According to r²SCAN+rVV10 on rescaled PBEsol geometries, the (221) surface of CoSi2 (fluorite structure, unreconstructed, terrace ending in a whole Si-Co-Si layer, vicinal to (111), lowest-energy edge termination in PBEsol at midway chemical potentials, whose least coordinated atom is Co with 6 neighbours, stoichiometric) (remark: not checked against measurements) has a work function φ of 5.1 eV. At the r²SCAN on r²SCAN+rVV10 geometries level, clean c-TaN(100) with a distorted structure (remark: the thin slab distorts; the surface is metastable, as it has a lower form) shows a work function φ of 3.3 eV. At the r²SCAN+rVV10//rev-vdW-DF2 level, the (101) surface of Ni2Si in Pnma (outer planes as cut: Ni/Ni/Si/Ni at depths of 0.0/0.1/0.3/0.6 Å, axes: 5.0 × 3.7 × 7.0 Å) (remark: not checked against measurements) shows a work function φ of 4.7 eV. Experimentally, Ni2Si (Pnma) has a work function of 4.94 eV. According to rev-vdW-DF2, the (111) surface of HfSi in Pnma (outer planes as cut: Hf/Hf/Si/Hf at depths of 0.0/0.3/0.6/0.7 Å, axes: 6.9 × 3.8 × 5.2 Å) (remark: not checked against measurements) has a work function φ of 3.7 eV. At the r²SCAN+rVV10 on rescaled PBEsol geometries level, the (4 3 1̄)-oriented surface of Ta in Im3̄m (stepped surface with (110) terraces, unreconstructed) (remark: not checked against measurements; run without spin, though a magnetic state lies lower) shows a work function φ of 4.4 eV. According to DFT (r2SCAN), cleavage along a (111) plane doped with Pt at Cu sites in Cu in Fm3̄m (platinum sheet concentration 4.52/nm², equivalent to 1 in every 4 primitive planar cells, neutral supercell, split at an interlayer distance of 2.06 Å and then relaxed, Pt on the exposed face) has a work function φ (of the face with Pt) of 5.0 eV. At the RPBE level, Mn-alloyed Ru(0001), with a top-layer Mn fraction of 0.25 (remark: the added element's arrangement is assumed) shows a work function φ of 4.7 eV. According to RPBE on rescaled PBEsol geometries, the (3 2 -1) surface of NiAl in Pm-3m (unreconstructed, vicinal to (110)) (remark: not checked against measurements) has a work function φ of 4.4 eV. According to r²SCAN+rVV10, tungsten(211) (remark: the program warned about an electronic state; the slab's magnetism may be an artefact) has a work function φ of 4.4 eV. According to RPBE//rev-vdW-DF2, a (111)-oriented surface of Rh₂Si (rhodium silicide) in Pnma (outer planes as cut: Rh/Rh/Rh/Rh at depths of 0.0/0.2/0.4/0.5 Å, axes: 5.5 × 3.9 × 7.4 Å) (remark: not checked against measurements) has a work function φ of 4.4 eV. At the DFT (PBEsol) level, Ru_ML/Rh(111) (pseudomorphic) (remark: the added element's arrangement is assumed) shows a work function φ of 5.3 eV. According to r²SCAN+rVV10//rev-vdW-DF2, a (101̄0)-oriented surface of Ni-Al compound Ni₂Al₃ in P3̄m1 (outer planes as cut: Al/AlNi/AlNi/Al at depths of 0.0/1.2/2.3/3.5 Å, axes: 4.0 × 4.0 × 4.9 Å) (remark: not checked against measurements) has a work function φ of 4.0 eV. At the RPBE//rev-vdW-DF2 level, the (201) surface of PtSi in Pnma (outer planes as cut: Si/Pt/PtSi/PtSi at depths of 0.0/0.3/0.6/1.7 Å, axes: 5.7 × 3.6 × 6.0 Å) (remark: not checked against measurements) shows a work function φ of 4.8 eV. Measurements on PtSi (Pnma) find a work function of 5.4 eV (approximate mid-value of reported values). At the RPBE on rescaled PBEsol geometries level, the (211) surface of Mo in Im-3m (unreconstructed) (remark: not checked against measurements) shows a work function φ of 3.9 eV. As measured, it has a work function of 4.6 eV (bcc, single crystal, (211) face, clean surface, relative to the tip's average work function, probe-hole field emission microscopy). At the rev-vdW-DF2 level, the (10-11) surface of VSi2 in P6222 (outer planes as cut: Si2/Si/VSi/V at depths of 0.0/0.6/1.1/1.7 Å) (remark: not checked against measurements) shows a work function φ of 5.1 eV. In the lab, VSi2 (P6422) shows a work function of 4.63 eV (photoemission in ultrahigh vacuum). At the rev-vdW-DF2 level, a (201)-oriented surface of CoSi (cobalt silicide) in P2₁3 (outer planes as cut: Si/Si/Co/Co at depths of 0.0/0.3/0.4/0.6 Å) (remark: not checked against measurements) shows a work function φ of 4.8 eV. Experiment gives CoSi (P213) a work function of 4.87 eV (polycrystal). According to RPBE//rev-vdW-DF2, the (130) surface of ZrSi2 in Cmcm (outer planes as cut: Si/Si/ZrSi/Si at depths of 0.0/1.5/1.7/2.7 Å, axes: 3.7 × 14.8 × 3.7 Å) (remark: not checked against measurements; the surface reconstructs far from this termination) has a work function φ of 4.2 eV. When ZrSi2 (Cmcm) is measured, the work function is 3.95 eV. According to rev-vdW-DF2, a (211)-oriented surface of WSi₂ (tungsten silicide) in I4/mmm (outer planes as cut: Si/Si/W/Si at depths of 0.0/0.5/0.9/1.4 Å, axes: 3.2 × 3.2 × 7.9 Å) (remark: not checked against measurements) has a work function φ of 5.2 eV. In experiments on WSi2 (I4/mmm), the work function is 4.7 eV (approximate mid-value of reported values). According to DFT (r2SCAN), cleavage along a (111) plane doped with Li at Al sites in Al in Fm3̄m (lithium sheet concentration 3.63/nm², equivalent to 1 in every 4 primitive planar cells, neutral supercell, split at an interlayer distance of 2.30 Å and then relaxed, Li on the exposed face) has a work function φ (of the face with Li) of 3.9 eV. According to r²SCAN+rVV10 on rescaled PBEsol geometries, the (5 5 1̄)-oriented surface of Ru-Al compound RuAl in Pm3̄m (unreconstructed, vicinal to (110), most stable step-edge termination (PBEsol, mid-range chemical potentials), lowest-coordinated atom 7-fold Al, excess of 0.5 Al atoms per period relative to bulk plus terraces) (remark: not checked against measurements) has a work function φ of 4.8 eV. According to LDA on rescaled PBEsol geometries, a (331)-oriented surface of NiSi₂ (nickel silicide) (fluorite structure, unreconstructed, terrace ending in a whole Si-Ni-Si layer, vicinal to (111), third lowest-energy edge termination in PBEsol at midway chemical potentials, whose least coordinated atom is Si with 4 neighbours, with 1 more Si atom per period than the crystal and its terraces would have) (remark: not checked against measurements) has a work function φ of 5.1 eV. According to rev-vdW-DF2, the (210) surface of PtAl2 in Fm-3m (outer planes as cut: Al2/Pt/Al2/Pt at depths of 0.0/0.7/1.3/2.0 Å) (remark: not checked against measurements) has a work function φ of 4.4 eV. At the RPBE//rev-vdW-DF2 level, a (102)-oriented surface of IrSi (iridium silicide) in Pnma (outer planes as cut: Si/Ir/Ir/Si at depths of 0.0/0.6/1.1/1.7 Å, axes: 5.6 × 3.3 × 6.3 Å) (remark: not checked against measurements) shows a work function φ of 4.8 eV. Measurements on IrSi (Pnma) find a work function of 5.08 eV (photoemission in UHV). According to rev-vdW-DF2, a (101̄0)-oriented surface of W-Al compound WAl₅ in P6₃22 (outer planes as cut: Al3W/Al3W/Al4/AlW at depths of 0.0/1.4/2.8/4.2 Å) (remark: not checked against measurements) has a work function φ of 4.3 eV. According to optB88-vdW//rev-vdW-DF2, a (112̄1)-oriented surface of NbSi₂ (niobium silicide) in P6₄22 (outer planes as cut: NbSi/Si/Si/NbSi at depths of 0.0/0.1/1.5/1.6 Å) (remark: not checked against measurements) has a work function φ of 4.5 eV. Experiment gives NbSi2 (P6222) a work function of 4.34 eV. At the r²SCAN+rVV10//rev-vdW-DF2 level, a (001)-oriented surface of MoSi₂ (molybdenum silicide) in I4/mmm (outer planes as cut: Si/Si/Mo/Si at depths of 0.0/1.3/2.6/3.9 Å, axes: 3.2 × 3.2 × 7.9 Å) (remark: not checked against measurements) shows a work function φ of 5.3 eV. In the lab, MoSi2 (I4/mmm) shows a work function of 4.73 eV. According to optB88-vdW//rev-vdW-DF2, a (301)-oriented surface of Cu-Al compound CuAl₂ in I4/mcm (outer planes as cut: Cu/Al/Al/Cu at depths of 0.0/0.4/0.5/0.9 Å, axes: 6.0 × 6.0 × 4.9 Å) (remark: not checked against measurements) has a work function φ of 4.3 eV. At the optB88-vdW//rev-vdW-DF2 level, a (101)-oriented surface of Zr-Al compound ZrAl₃ in I4/mmm (outer planes as cut: Al/Zr/Al/Al at depths of 0.0/0.5/1.0/1.5 Å, axes: 4.0 × 4.0 × 17.3 Å) (remark: not checked against measurements) shows a work function φ of 4.4 eV. Measurements on ZrAl3 (phase not stated) find a work function of 3.31 eV (1400 K, approximate). At the RPBE//rev-vdW-DF2 level, a (211)-oriented surface of Pt₂Si (platinum silicide) in I4/mmm (outer planes as cut: Si/Pt/Pt/Si at depths of 0.0/0.4/1.3/1.7 Å, axes: 4.0 × 4.0 × 6.0 Å) (remark: not checked against measurements) shows a work function φ of 4.5 eV. In the lab, Pt2Si (I4/mmm) shows a work function of 5.6 eV. At the rev-vdW-DF2 level, a (211)-oriented surface of Al-Ta compound Al₃Ta in I4/mmm (outer planes as cut: Ta/Al/Al/Al at depths of 0.0/0.4/0.8/1.3 Å, axes: 3.8 × 3.8 × 8.6 Å) (remark: not checked against measurements) shows a work function φ of 4.0 eV. Measurements on Al3Ta (phase not stated) find a work function of 3 eV (1500 K, approximate). At the RPBE on rescaled PBEsol geometries level, a (335)-oriented surface of Ir in Fm3̄m (stepped surface with (111) terraces, unreconstructed) (remark: not checked against measurements) shows a work function φ of 5.2 eV. In the lab, Ir (phase not stated) shows a work function of 5.4 eV (Richardson work function, thermionic emission). According to LDA on rescaled PBEsol geometries, a (332)-oriented surface of Al-Sc compound Al₃Sc (L12 structure, unreconstructed, vicinal to (111), lowest-energy edge termination in PBEsol at midway chemical potentials, whose least coordinated atom is Al with 7 neighbours, with 0.33 fewer Sc atoms per period than the crystal and its terraces would have) (remark: not checked against measurements) has a work function φ of 4.4 eV.